With DFT-PBEsol, we obtain for AgCsO (I4/mmm) (starting from the I4/m structure) a ΔE relative to I4/mmm of 0.00 meV atom⁻¹.
Calculations on CuAu-ordered Ga2SbAs (P-4m2) (+2.25% shear, axes [110] and [001]) with DFT-PBEsol yield a theoretical band gap of 0.00 eV. In experiments on unstrained GaAs0.5Sb0.5 (alloy, F-43m), the band gap is 0.81 eV.
With PBE+U, we obtain for Al2Au2Eu (P4/nmm) a lattice parameter along the a axis of 4.461 angstrom and a cell length c of 10.70 angstrom.
Calculations on CsVSi2O6 (Pmn21) with PBE+U yield a largest atomic spin magnetic moment of 1.890 μ_B.
Calculations on WTiLi2O6 (R3) (+2.4% uniaxial deformation along [0001], cell otherwise fixed) with mBJ yield a theoretical band gap of 3.74 eV.
Calculations on L12 MnNi3 (Pm-3m) with DFT-PBE (remark: without LO-TO splitting) yield a highest-frequency Γ mode without LO–TO splitting of 282 cm-1.
Calculations on M'-YTaO4 (P2/c) (+1% uniaxial strain along [010]) with DFT-PBE yield a lattice parameter along the a axis of 5.138 angstrom, a b of 5.595 angstrom, a cell length c of 5.324 angstrom, a ρ of 7.289 g cm⁻³, an average nearest-neighbor distance of 1.990 angstrom and a distance from oxygen to the closest atom in its first coordination shell of 1.887 angstrom. As measured, YTaO4 (M' monoclinic, P2/c) has a density of 7.55 g/cm³ (lightly doped phosphor). As measured, YTaO4 (P2/c) has a = 5.11, c = 5.292 Å (XRD, on the paper's own axes).
With DFT-PBEsol, we obtain for GeSi2O6 (C222) an electron effective mass of 0.54 m_0.
Calculations on hafnium titanate (HfTiO4) (P2_1/m) with DFT-PBEsol yield a theoretical smallest direct gap of 3.396 eV.
Calculations on IrNiCo10 (P3m1) with DFT-r2SCAN yield a magnetic moment per atom of 1.59 μB/atom.
With MACE-MPA-0 (machine-learned potential), we obtain for VBO3 (R-3c) (on the lattice of CrBO3) (remark: without LO-TO splitting) a highest-frequency Γ mode without LO–TO splitting of 1094 cm-1.
Calculations on Li2Pd (P6/mmm) with DFT-r2SCAN yield a lowest ω_opt(Γ) (< 0 if imaginary) of -111.9 cm-1.
With Stillinger-Weber (force field), we obtain for Zn7S4Se3 (R3m) a bulk modulus B of 84 GPa.
With MS2, we obtain for CdMgCa2N2I2 (Cmm2) an electron effective mass of 0.27 m_0.
With Stillinger-Weber (force field), we obtain for Hg2SSe (Cm) an isotropic shear modulus μ (Hill approximation) of 21.29 GPa, a Hill-averaged Young's modulus of 57.06 GPa, a Γ-point frequency of the computational cell's topmost phonon branch of 337.8 cm-1, a ν_VRH of 0.340, an aggregate compressional wave velocity V_P of 3.312 km/s and a transverse sound velocity v_t of the polycrystalline aggregate of 1.631 km/s.
With DFT-PBEsol, we obtain for gallium phosphide (GaP) (R-3m) a volume of 20.2 Å³/atom. In the lab, GaP (F-43m) shows a volume of 20.24 Å³/atom (diffraction).